First-principles data

* zinc-blende AlAs [F4̄3m]: GFN1-xTB (tight binding) cell volume per atom 22 Å³/atom; vs experimental value: volume 22.67 Å³/atom (diffraction)
* Se [P3₁21]: PBE+D3 calculated minimum direct energy gap 0.559 eV; vs experimental value: smallest direct gap 1.95 eV (at an unstated temperature)
* KSnI2Br [P4/mmm]: SevenNet-0 (machine-learned potential) heat of formation -1.1 eV/atom
* HgSiNP [P3m1], -0.75% uniaxial strain along [11-20]: HSE06+D3(BJ) calculated band gap E_g 0.9 eV
* Pt2GaAl2 [P3m1]: DFT (PBEsol) heat of formation -0.9 eV/atom
* HfGeO₄ [Pmn2₁]: MACE-MPA-0+D3(BJ) (machine-learned potential) cell volume per atom 11 Å³/atom; vs experimental value: HfGeO4 (I41/a): volume 10.34 Å³/atom (diffraction)
* AlGaNP [Pmm2]: PET-MAD-S 1.6 (machine-learned potential) lowest zone-center optical phonon frequency (negative if imaginary) 162.4 cm^-1
* Ni-Au-Cu-Sn compound Ni₄AuCuSn₂ [R3̄m], +3% biaxial strain parallel to (0001): DFT (PBEsol) strain component in the direction normal to (0001) -2.041 %